crystal  space group  case  theory  remark  result  lab value
Ca3BrCl5  Amm2  -  GGA-PBEsol  -  Debye temperature ΘD from the average sound velocity 269.5 K  -
Zr3Mo3N4  R32, rhombohedral  -  GGA-PBEsol  -  ΔHf -1.02 eV atom⁻¹  -
In3AlN4  Cm, monoclinic  on the lattice of Ga3AlN4  TASK  -  calculated electronic band gap 0.33 eV  -
BaMg3La2  P4/mmm, tetragonal  -1.5% uniaxial strain along [110]  r²SCAN  without LO-TO splitting  maximum zone-center phonon frequency (no LO-TO splitting) 205 cm-1  -
zinc-blende aluminium nitride  -  +0.75% uniaxial strain along [111]  PBE0  -  calculated lowest direct bandgap 6.441 eV  AlN (F-43m): smallest direct gap 5.93 eV (film, spectroscopic ellipsometry)
Ruddlesden–Popper K2SrTa2O7  -  at 6 GPa  LDA  -  V/N 13.1 A^3/atom  K2SrTa2O7 (I4/mmm) at ambient pressure: volume 14.42 Å³/atom (diffraction)
strontium nitride hydride (Sr2NH)  R3m, rhombohedral  -  HSE  -  ρ 3.941 g cm⁻³; average nearest-neighbor distance ⟨dNN⟩ 2.638 Å; length of lattice vector a 3.751 Å; length of lattice vector c 19.73 Å; average distance from the Sr site to its 6 nearest neighbors 2.728 Å  -
La3AlO  Pm-3m  -  PET-OMAD-S (machine-learned potential)  -  Poisson's ratio (Voigt–Reuss–Hill average) 0.330; polycrystalline longitudinal sound velocity 3.947 km/s; vt (polycrystal) 1.991 km/s; Debye temperature ΘD from the average sound velocity 227.0 K  -
Sr6TiO8  Fm-3m, cubic  -  GGA-PBEsol  -  Poisson's ratio (Voigt–Reuss–Hill average) 0.241; polycrystalline longitudinal sound velocity 6.179 km/s; vt (polycrystal) 3.607 km/s; Debye temperature ΘD from the average sound velocity 467.4 K  -
IrPt3  Pm-3m, cubic  -  vdW-DF3-opt1  doubtful  Fermi-surface average of vF 3.528 10⁵ m/s  -
tellurium(IV) oxide (TeO2)  Fdd2, orthorhombic  +1% biaxial strain in the (001) plane  PET-MAD-S 1.6 (machine-learned potential)  -  strain energy per atom 1.168 meV/atom; average in-plane normal stress (+ tensile, − compressive) 1.129 GPa  -
Cs2NaGaI4  P2/m  -  r²SCAN  -  lowest Γ-point phonon frequency excluding acoustic modes (imaginary reported as negative) 16.39 cm-1; orientationally averaged electronic relative permittivity εr,∞ 3.453; directionally averaged long-wavelength refractive index 1.858  -
In3Ga3Sb2As2P2  Cm  -  PET-MAD-S 1.6 (machine-learned potential)  -  Voigt–Reuss–Hill shear modulus 31.04 GPa; VRH-averaged elastic modulus E 78.75 GPa; max. Γ phonon freq. (computed cell) 325.6 cm-1; ΔE_mix vs. Cm In3Ga3Sb2P4 and Cm In3Ga3Sb2As4 -2.927 meV/atom; Poisson's ratio (Voigt–Reuss–Hill average) 0.268; Vickers hardness HV from an empirical formula 4.688 GPa  -
1T-hafnium(IV) selenide  -  -  r2SCAN+D3(BJ)  -  V/N 25.1 A^3/atom  -
zinc-blende magnesium selenide  -  -  r²SCAN  -  V/N 26.2 A^3/atom  -
Ga4AsBi3  R3m, rhombohedral  -  HSE  -  ΔHf -0.10 eV atom⁻¹  -
TiFeIrZn  F-43m, cubic  -  r²SCAN  doubtful  ΔHf -0.40 eV atom⁻¹  -
Nb3Ge5As  C2  -  MS1  -  electronic DOS in a window of about ±0.2 eV centered on the Fermi energy 0.353 states/eV per atom  -
Li2NaInCl6  R3, rhombohedral  -  PET-OMat-S (machine-learned potential)  -  lowest Γ-point phonon frequency excluding acoustic modes (imaginary reported as negative) 76.46 cm-1  -
GaAl3N4  R3m, rhombohedral  -1% biaxial strain in the (0001) plane  BEEF-vdW  -  calculated electronic band gap 3.12 eV  Al0.75Ga0.25N (alloy, wurtzite, P63mc): band gap 5.25 eV (film, 300 K, deep-UV photoluminescence)
BSi2As  I-42d, tetragonal  at 4.5 GPa  vdW-DF3-opt2  -  calculated electronic band gap 0.00 eV  -
AgMnInTe3  P1, triclinic  +3% biaxial strain in the (100) plane  GGA-PBEsol  -  max. Γ phonon freq. (computed cell) 195.8 cm-1; largest single-site spin moment (m_max) 4.173 μB; strain energy per atom 8.515 meV/atom; average in-plane normal stress (+ tensile, − compressive) 1.441 GPa  -
Ag2HgGeS3Te  Cm, monoclinic  -  r²SCAN  -  calculated electronic band gap 0.23 eV  -
Li6AsBi  P-6m2, hexagonal  -  r2SCAN+SOC  -  V/N 18.6 A^3/atom  -
SrAlGaS2Se2  Ama2, orthorhombic  -  GGA-PBEsol  -  ΔHf -1.25 eV atom⁻¹  -
Fe2Co3Pt  P4mm, tetragonal  -  EAM (force field)  doubtful: it relaxed to a cell whose proportions differ from the given one's by over 8%  Voigt–Reuss–Hill shear modulus 74.66 GPa; VRH-averaged elastic modulus E 201.2 GPa; C11 261.6 GPa; C12 205.1 GPa; C13 194.8 GPa; C33 262.7 GPa  -
FrAlO2  Fd-3m, cubic  -  GGA-PBEsol  -  Debye temperature ΘD from the average sound velocity 343.6 K  -
KLiMgTe2  P3m1  -  LAK  -  ΔHf -1.13 eV atom⁻¹  -
CsScTe2  C2/c  -  GAM  -  orientationally averaged electronic relative permittivity εr,∞ 4.674; directionally averaged long-wavelength refractive index 2.162  -
CdZn2Te3  Cc, monoclinic  -0.75% biaxial strain in the (001) plane  HSE  -  calculated lowest direct bandgap 1.978 eV  -
BaSrCdB2O6  Cm, monoclinic  -  SevenNet-0 (machine-learned potential)  -  Voigt–Reuss–Hill shear modulus 31.77 GPa; VRH-averaged elastic modulus E 83.47 GPa; max. Γ phonon freq. (computed cell) 1216 cm-1; ΔE_mix vs. C2/m Ba2CdB2O6 and C2/m Sr2CdB2O6 7.601 meV/atom; Poisson's ratio (Voigt–Reuss–Hill average) 0.314; polycrystalline longitudinal sound velocity 4.815 km/s  -
Re3N  P-6m2  -  HSE  -  electronic DOS in a window of about ±0.2 eV centered on the Fermi energy 0.344 states/eV per atom; Fermi-surface average of vF 7.663 10⁵ m/s  -